First-principles data

InGaAl4Te6 (space group Cm) was studied in rVV10, where its V/N equals 32.8 Å³ per atom. Within vdW-DF3-opt2, KNa2VO4 (space group I-42m) (at 2.5 GPa) is found to have a lowest zone-center optical phonon frequency (negative if imaginary) of 143.1 1/cm. silver bismuth tungstate (AgBiW$_2$O$_8$) (space group I$\bar{4}$, no. 82) was studied in DFT (r2SCAN), where its ε(0) equals 39.2. Ga$_2$AlBSb$_4$ (space group P$\bar{4}$2m, no. 111) was studied in hybrid DFT (HSE06), where its ρ$_{calc}$ equals 5.310 g cm⁻³, its avg. NN distance r$_{NN}$ equals 2.462 angstrom, its cell length a equals 5.934 angstrom, its unit-cell parameter c equals 5.899 angstrom and its average distance from the Sb site to the atoms in its nearest-neighbour shell equals 2.354 angstrom. Al$_2$PAs (space group P3m1, no. 156) (ε$_{biax}$ = +1.2% in the (0001) plane) was studied in DFT (PBEsol), where its theoretical bandgap equals 1.58 eV. W$_2$TiCr$_3$ intermetallic (space group Amm2, no. 38) was studied in r²SCAN+rVV10, where its electronic density of states near the Fermi level (within about 0.2 eV) equals 0.528 states/eV per atom. the strontium gold phosphide Sr$_2$AuP (space group R3m, no. 160) (constrained to the Ba$_2$AuP lattice) was studied in GW (G0W0@r²SCAN), where its theoretical bandgap equals 1.56 eV. dicobalt boride (Co$_2$B) (space group I4/mcm, no. 140) (ε$_{biax}$ = -0.8% in the (001) plane) was studied in DFT (PBEsol), where its V/N equals 8.3 Å³ per atom. Experimentally, unstrained Co2B (I4/mcm) has a volume of 8.85 Å³/atom (diffraction). Hf$_2$IrPtCu$_2$Al$_2$ (space group P$\bar{4}$m2, no. 115) was studied in DFT (r2SCAN), where its ΔH$_f$ equals -0.76 eV atom⁻¹. Within PBEsol+DMFT, V6CuAu (space group Pm-3) is found to have a maximum PM-phase persistent d-shell moment of 0.506 Bohr magnetons, a largest instantaneous d-electron local moment of 1.975 Bohr magnetons and a mass enhancement factor of 1.501. Ag$_{10}$InSn intermetallic (space group C2/m, no. 12) (ε$_{biax}$ = -3% in the (001) plane) was studied in DFT (PBEsol) (remark: without LO-TO splitting), where its top zone-centre optical mode equals 175 1/cm. Ta$_2$Zr$_2$Ru intermetallic (space group I4/mmm, no. 139) (constrained to the Ta$_2$Nb$_2$Ru lattice) was studied in DFT (PBEsol), where its electronic density of states near the Fermi level (within about 0.2 eV) equals 0.923 states/eV per atom, its Drude plasma energy ħω_p averaged over directions equals 6.080 eV, its Drude ħω_p (ab-plane component) equals 6.810 eV, its unscreened plasma frequency along c equals 4.261 eV, its ρ × λ (directional average) equals 7.235 10⁻¹⁶ Ω m² and its basal-plane ρλ equals 5.837 10⁻¹⁶ Ω m². the tin germanide Sn$_7$Ge (space group I$\bar{4}$2m, no. 121) was studied in DFT (LDA) (remark: doubtful: it includes the strain energy of another functional's geometry), where its ΔH$_f$ equals 0.02 eV atom⁻¹. Ca2SiTe4 (space group I-42m) was studied in hybrid DFT (HSE06), where its theoretical bandgap equals 2.18 eV. Within DFT (PBEsol), AlPd$_3$ intermetallic (space group Pm$\bar{3}$m, no. 221) (remark: without LO-TO splitting) is found to have a top zone-centre optical mode of 240 1/cm. Within DFT (PBEsol), Ca$_4$Si$_2$Se$_7$S (space group Pm, no. 6) is found to have an incompressibility of 38 GPa. the yttrium nickel mercury germanide YNiHgGe$_2$ (space group I$\bar{4}$m2, no. 119) (ε$_{biax}$ = +2.25% in the (001) plane) was studied in r²SCAN+rVV10, where its electronic density of states near the Fermi level (within about 0.2 eV) equals 0.265 states/eV per atom, its strain energy per atom equals 7.569 meV atom⁻¹ and its mean in-plane stress σ$_∥$ (positive = tensile) equals 2.754 GPa. NbIrIn (space group P-62m) was studied in DFT (PBEsol), where its elastic stiffness constant C$_{33}$ equals 323.5 GPa, its elastic stiffness constant C$_{44}$ equals 87.37 GPa, its Poisson's ratio ν$_H$ in the Hill approximation equals 0.309, its polycrystalline longitudinal sound velocity equals 5.028 km s⁻¹, its transverse elastic wave velocity in the polycrystal equals 2.645 km s⁻¹ and its Θ$_D$ (elastic) equals 343.3 K. LiGaSeS (space group I2$_1$2$_1$2$_1$, no. 24) (ε$_{biax}$ = -1.5% in the (001) plane) was studied in HSEsol, where its theoretical direct band gap equals 3.732 eV, its strain energy per atom equals 1.359 meV atom⁻¹ and its mean in-plane stress σ$_∥$ (positive = tensile) equals -0.708 GPa. HgZnTe2 (space group P-4m2) (+1.5% biaxial strain in the (001) plane) was studied in SOGGA11-X, where its theoretical bandgap equals 2.48 eV. Within MACE-MPA-0 (machine-learned potential), Zr$_2$VC$_2$N (space group I4/mmm, no. 139) is found to have a ΔH$_f$ of -0.84 eV atom⁻¹. Within hybrid DFT (HSE06), MnFeAl$_2$ intermetallic (space group P4/mmm, no. 123) (remark: doubtful: it relaxed to a cell whose proportions differ from the given one's by over 8%) is found to have a lowest zone-center optical phonon frequency (negative if imaginary) of 147.2 1/cm. LaInO3 (space group R-3c) was studied in DFT (LDA), where its V/N equals 13.5 Å³ per atom. Measurements on LaInO3 (Pnma) find a volume of 13.97 Å³/atom (295 K, diffraction). Within DFT (PBEsol), SrBiSe3 (space group C2/m) is found to have an ε(0) of 33.6. InAl$_3$P$_3$As (space group P3m1, no. 156) (constrained to the InAl$_3$P$_3$Sb lattice) was studied in DFT (PBEsol), where its theoretical direct band gap equals 1.368 eV. Within DFT (PBEsol), the yttrium aluminum fluoride YAlF$_6$ (space group Fm$\bar{3}$m, no. 225) (+3% equibiaxial strain in (001), other strain components zero) is found to have a lowest zone-center optical phonon frequency (negative if imaginary) of 75.67 1/cm, an average electronic part of the relative permittivity of 1.955, a direction-averaged n(0) of 1.398 and a birefringence (n$_e$ − n$_o$) of -0.004. Hf$_4$PtZn intermetallic (space group Cmmm, no. 65) was studied in WC (remark: doubtful: it includes the strain energy of another functional's geometry), where its ΔH$_f$ equals -0.47 eV atom⁻¹. Within PBEsol+SOC, Ti$_2$Sn intermetallic (space group P6$_3$/mmc, no. 194) (under 12 GPa) (remark: doubtful: the average over energy may be far from the value at the Fermi level itself, and can even change the other way) is found to have an electronic density of states near the Fermi level (within about 0.2 eV) of 0.539 states/eV per atom. Within hybrid DFT (HSE06), InBi (space group F-43m) is found to have an electronic density of states near the Fermi level (within about 0.4 eV) of 0.067 states/eV per atom. the beryllium lithium gallium selenide Be$_2$LiGaSe$_4$ (space group I$\bar{4}$2m, no. 121) was studied in DFT (PBEsol), where its incompressibility equals 60 GPa. the lanthanum zirconium nickel germanide LaZrNi$_2$Ge$_2$ (space group P$\bar{3}$m1, no. 164) was studied in DFT (LDA) (remark: doubtful: it includes the strain energy of another functional's geometry), where its ΔH$_f$ equals -0.81 eV atom⁻¹. Within DFT (r2SCAN), the gallium bismuth arsenide Ga$_2$BiAs (space group P$\bar{4}$m2, no. 115) (remark: without LO-TO splitting) is found to have a top zone-centre optical mode of 230 1/cm.